Computed values

- sudburyite (PdSb) (P63/mmc): r2SCAN meta-GGA bulk modulus B0 116 GPa
- Ba3CoNb2O9 (P-3m1), +6.75% [0001]/[11-20] shear strain: r2SCAN meta-GGA largest local magnetic moment (spin contribution) 2.665 μB [lab value: unstrained Ba3CoNb2O9 (P-3m1): ordered moment = 1.02 μB (for Co, 0.244 K, neutron powder diffraction)]
- LaNi2Al5 (Immm): DFT (PBEsol) ΔHf -0.61 eV atom⁻¹
- MgLa3S (Pmmm): DFT (PBEsol) average volume per atom 31.5 A^3/atom
- Co2GaGe (Fm-3m), on the lattice of Co2AlGe: BEEF-vdW bulk modulus B0 186 GPa
- PbCuAsS4 (I-4), I-4 ordering, 33% unlike pairs: BEEF-vdW calculated bandgap 0.00 eV
- CuInW2O8 (C2/c): HSE06 hybrid DFT calculated Eg^dir 1.666 eV
- SnTaVS6 (P-31m): r2SCAN+D3(BJ) (remark: not the ground state) net spin moment 0.13 μ_B/atom
- ScGa3C3 (P63/mmc): PET-OMat-S (machine-learned potential) average volume per atom 12.3 A^3/atom
- Pb2SnTi3O9 (Cmmm): LAK absorption edge at α = 10 μm⁻¹ 3.194 eV, optical reflectivity at a wavelength of 589 nm 23.99 %, refractive index at 589 nm 2.920, extinction coefficient k at 589 nm 0.010, refractive index at 193 nm 2.151, extinction coefficient k at 193 nm 2.055
- PtPdGeSi (P4mm): DFT (PBEsol) lowest zone-center optical phonon frequency (negative if imaginary) 106.8 cm⁻¹
- NiSeTe (P213): PET-OMat-S (machine-learned potential) average volume per atom 19.6 A^3/atom
- Cu2ZnSi2 (C2/m), (001) biaxial strain, ε∥ = +2%, ε⊥ = 0: HSEsol calculated bandgap 0.00 eV
- In2PbS5 (P1), in the In2SnS5 lattice: HSE06 hybrid DFT mean distance to the closest neighbouring atom 2.435 angstrom, mean distance between the lead site and the 4 closest atoms 2.509 angstrom
- SrCaTe4 (P4/nbm): HSE12s absorption edge at α = 10 μm⁻¹ 2.193 eV, optical reflectivity at a wavelength of 589 nm 35.03 %, refractive index at 589 nm 3.886, extinction coefficient k at 589 nm 0.225, refractive index at 193 nm 1.811, extinction coefficient k at 193 nm 2.249
- Ni2In-type SrF2 (P63/mmc), P = 6 GPa: HSE06 hybrid DFT relative change in volume ΔV/V0 -7.910 %